Compound, Symmetry, Case, Theory, Calculated band-gap energy [eV], experimental value
CdSSeZn, "Cm, #8", +1% biaxial strain in the (001) plane, DFT-HSE06, 2.14, "Cd0.5Zn0.5S0.5Se0.5 (wurtzite, P63mc): band gap = 2.43 eV (film, 300 K, optical transmission)"
Hf3S3Se2Te, "P3m1, #156", -, DFT-HSE06, 0.00, -
CdK2SiTe4, "I-42m, #121", -, DD-RSH-CAM, 2.24, -
AlBi2O6Sc, "R3, #146", -, r2SCAN+D3(BJ), 3.46, -
Ir4P4STe3, "R3, #146", +1.5% biaxial strain in the (0001) plane, HISS, 2.13, -
BiAlF6, R-3, -, DFT (LDA), 5.47, -
NOTi4, "P2/m, #10", on the lattice of Ti4CO, DFT-HSE06, 0.00, -
ordered GaAs0.5Sb0.5, "Pmn21, #31", -, DFT-HSE06, 0.73, "GaAs0.5Sb0.5 (alloy, F-43m): band gap = 0.81 eV"
Ba4Ga3In3Si2, "Imm2, #44", -, WC, 0.00, -
Ge2NbSc2Ti, "P-4m2, #115", -, DFT (LDA), 0.00, -
S2Sb2Te, "R-3m, #166", -0.75% biaxial strain in the (0001) plane, DFT (LDA), 0.76, -
Ge2Hf2NbTa, "Immm, #71", -, DFT-r2SCAN, 0.00, -
AgRbTe, "P63/mmc, #194", -, DFT-HSE06, 1.28, -
lanthanum tantalate (LaTaO4), "I41/a, #88", -, r2SCAN+D3(BJ)-ATM, 5.21, -
Sr4SbBiO, I4mm, -, r2SCAN0+SOC, 2.05, -
MnP-type platinum silicide, -, +2.25% shear strain between [010] and [100], DFT-r2SCAN, 0.00, "unstrained PtSi (B31, Pnma): band gap = 0 eV (a metal, no gap)"
AlSiO3, P-31m, -, DFT-HSE06, 6.83, -
AsCs2Li4Sb, "Pmm2, #25", -, DFT-PBEsol, 0.71, -
Sc2CdIn, Fm-3m, -, DFT-PBEsol, 0.00, -
SnTiZr2, "P4/mmm, #123", -, DFT-r2SCAN, 0.00, -
CsF6KPb, "P3m1, #156", "-3% biaxial strain in the (0001) plane, other dimensions held", DFT-HSE06, 5.64, -
AgAu2In2Sn, "P-4m2, #115", -, BEEF-vdW, 0.00, -
Na6OTe2, "Fm-3m, #225", -, DD-RSH-CAM, 1.71, -
CuGaSTe, "I212121, #24", on the lattice of CuAlSTe, DFT-HSE06, 1.37, -